Simulation summary

According to PBE0@PBE, monoclinic GaAl₅P₆ (gallium aluminum phosphide) (Cm, no. 8) (+1% biaxial strain in the (100) plane) has a calculated band gap of 2.8 eV. According to SevenNet-0 (machine-learned potential), hcp cobalt metal (P6₃/mmc, no. 194) (remark: without LO-TO splitting) has a highest zone-center phonon of 265 cm-1. Measurements on unstrained InS (orthorhombic, Pnnm) find a smallest direct gap of 2.58 eV (single crystal, 10 K, optical absorption). At the HSE06@PBE level, monoclinic indium(II) sulfide (C2/m, no. 12) (on the lattice of InSe) shows a calculated smallest direct gap of 1.978 eV. At the DFT (PBE) level, orthorhombic SmCr₂Fe₄Sb₆ (samarium chromium iron antimonide) (Cmcm, no. 63) (remark: 4f levels left out) shows a calculated gap between filled and empty bands at the mesh's k-points, which can be wider than the band gap (0 if under 0.1 eV) of 0.00 eV. According to PBE+rVV10L, trigonal Hf₂TaS₃Se₃ (P3m1, no. 156) (-3.6% biaxial strain in the (0001) plane) has a density of states within about 0.2 eV of the Fermi level of 0.313 states/eV per atom. At the DFT (PBEsol) level, monoclinic Cs-Bi compound Cs₃Bi₂ (C2/c, no. 15) (+1% uniaxial strain along [100], other dimensions held) shows a mean distance to the nearest neighbour of 3.507 Å, a shortest distance from Bi to its first shell of neighbours of 2.942 Å and a longest distance from Bi to its first shell of neighbours of 2.942 Å. According to hybrid DFT (HSE06), orthorhombic V₂HfMoO₈ (vanadium hafnium molybdenum oxide) (Cmmm, no. 65) has a calculated band gap of 0.0 eV. According to DFT (PBE), a freestanding sheet of ordered InTe₀.₅Se₀.₅ (remark: without LO-TO splitting) has a highest zone-center phonon of 203 cm-1. At the PET-MAD-S 1.6 (machine-learned potential) level, monoclinic Zn₂CdGa₂GeO₈ (Cm, no. 8) (-1.5% uniaxial strain along [010]) shows a volume of 11 Å³/atom. According to PET-MAD-S 1.6 (machine-learned potential), B20 cobalt monosilicide (-1% biaxial strain in the (001) plane) has a volume of 10 Å³/atom. According to DFT (PBEsol), tetragonal Nb₂Ti₃N₅ (niobium titanium nitride) (I4/mmm, no. 139) (+2% uniaxial strain along [100]) has a volume of 10 Å³/atom. At the vdW-DF level, monoclinic SnCdGe₂N₄ (Cm, no. 8) (remark: doubtful: the gap is so narrow that the bands may be inverted) shows an electron effective mass of 0.43 m_e. At the DFT (PBEsol) level, orthorhombic Ni₂InSb (nickel indium antimonide) (Pmn2₁, no. 31) shows a longest distance from Sb to its first shell of neighbours of 2.631 Å. According to MACE-MPA-0 (machine-learned potential), orthorhombic yttrium orthoscandate (Imma, no. 74) has a formation energy of -3.6 eV/atom. In experiments on Cu3VTe4 (P-43m), a = 5.859 Å (powder). At the DFT (PBEsol) level, sulvanite-type Cu3VTe4 (P-43m) shows a lattice constant a of 5.801 Å, a density of 6.396 g/cm³ and a mean distance to the nearest neighbour of 2.535 Å. According to DFT (PBE), CuPt-ordered Ga₀.₅Al₀.₅As (R3m, no. 160) (at 1.5 GPa) has a lowest optical phonon at the zone centre (negative if imaginary) of 64.09 cm⁻¹.